First-principles data

## NiCo2Sn2 in P-6m2
r2SCAN results
remark: not the ground state; without LO-TO splitting
highest Γ-point phonon frequency: 273 cm⁻¹

## ordered InP0.8As0.2 in I-4m2
PBEsol results
remark: without LO-TO splitting
highest Γ-point phonon frequency: 324 cm⁻¹

## Zn6S4SeTe in P3m1
PET-OMat-S (machine-learned potential) results
remark: without LO-TO splitting
highest Γ-point phonon frequency: 319 cm⁻¹

## NaAgMgSiTe4 in I-4
r2SCAN results
remark: without LO-TO splitting
highest Γ-point phonon frequency: 350 cm⁻¹

## Pb4HgS5 in R-3m
revPBE0 results
remark: without LO-TO splitting
highest Γ-point phonon frequency: 242 cm⁻¹

## Ti4PdAg in Cmmm
SevenNet-0 (machine-learned potential) results
remark: without LO-TO splitting
highest Γ-point phonon frequency: 262 cm⁻¹

## TaNiSi in F-43m, +1% biaxial strain in the (001) plane
MACE-MPA-0 (machine-learned potential) results
remark: without LO-TO splitting
highest Γ-point phonon frequency: 309 cm⁻¹

## Rb2CdO2 in Ibam
HSE06 results
remark: without LO-TO splitting
highest Γ-point phonon frequency: 430 cm⁻¹

## MnP in Cmcm
SevenNet-l3i5 (machine-learned potential) results
remark: doubtful: it relaxed to a cell whose proportions differ from the given one's by over 8%; without LO-TO splitting
highest Γ-point phonon frequency: 325 cm⁻¹

## CsHO in Cmc2_1, -1.5% biaxial strain in the (001) plane
r²SCAN+D3(BJ) results
remark: without LO-TO splitting
highest Γ-point phonon frequency: 3595 cm⁻¹

## MgGeO3 in C2/m
rigid-ion Morse (force field) results
remark: without LO-TO splitting
highest Γ-point phonon frequency: 886 cm⁻¹
observed: MgGeO3 (R-3): highest zone-centre phonon 719 cm⁻¹ (powder, 293 K, Raman spectroscopy)

## antifluorite dilithium oxide
AM05 results
remark: without LO-TO splitting
highest Γ-point phonon frequency: 528 cm⁻¹
observed: highest zone-centre phonon 520 cm⁻¹ (antifluorite, powder, Raman spectroscopy)

## CoPdSi2 in Pmc2_1
PET-OMat-S (machine-learned potential) results
remark: without LO-TO splitting
highest Γ-point phonon frequency: 406 cm⁻¹

## ordered Cd0.8Hg0.2Se in I-4
r2SCAN results
remark: without LO-TO splitting
highest Γ-point phonon frequency: 188 cm⁻¹

## niobium disilicide in Cmcm, +1.2% biaxial strain in the (001) plane
r2SCAN results
remark: without LO-TO splitting
highest Γ-point phonon frequency: 439 cm⁻¹

## gamma-molybdenum monocarbide in P-6m2, +2% biaxial strain in the (0001) plane
HSE06 results
remark: without LO-TO splitting
highest Γ-point phonon frequency: 596 cm⁻¹

## K5AuAs2 in R-3m
r2SCAN results
remark: without LO-TO splitting
highest Γ-point phonon frequency: 193 cm⁻¹

## RuCoAl in Cmcm
HSE06 results
remark: without LO-TO splitting
highest Γ-point phonon frequency: 397 cm⁻¹

## gadolinium disilicate in C2/m, +1.5% biaxial strain in the (100) plane
rigid-ion Morse (force field) results
remark: without LO-TO splitting
highest Γ-point phonon frequency: 972 cm⁻¹

## Ba4PbO5 in I4
r2SCAN results
remark: without LO-TO splitting
highest Γ-point phonon frequency: 406 cm⁻¹

## TiIr2Al in Fm-3m
PBEsol results
remark: without LO-TO splitting
highest Γ-point phonon frequency: 313 cm⁻¹

## AgPt2Si in C2/m
PBEsol results
remark: without LO-TO splitting
highest Γ-point phonon frequency: 358 cm⁻¹

## TiAgAl in P6_3/mmc, on the lattice of TiPdAl
PBEsol results
remark: without LO-TO splitting
highest Γ-point phonon frequency: 319 cm⁻¹

## SrMgZn in P4/nmm
HSE06 results
remark: without LO-TO splitting
highest Γ-point phonon frequency: 217 cm⁻¹